* Rb2S, (111)-oriented slab, ~9 Å thick, outermost Rb replaced by K: r2SCAN theoretical lowest direct bandgap 2.493 eV
* rutile HfO2, (0 0 1)-oriented surface, thickness t = 6.4 Å: HSE06@PBE theoretical lowest direct bandgap 5.877 eV; vs expt.: bulk HfO2 (monoclinic, P21/c): smallest direct gap = 5.61 eV (powder, 300 K, diffuse reflectance)
* ordered In0.25Ga0.25Al0.5Sb in #8, (0 1 0)-oriented surface, thickness t = 4.4 Å: revPBE+D3 theoretical lowest direct bandgap 1.516 eV
* SnHfS4 in #74: HSE06@PBE theoretical lowest direct bandgap 1.168 eV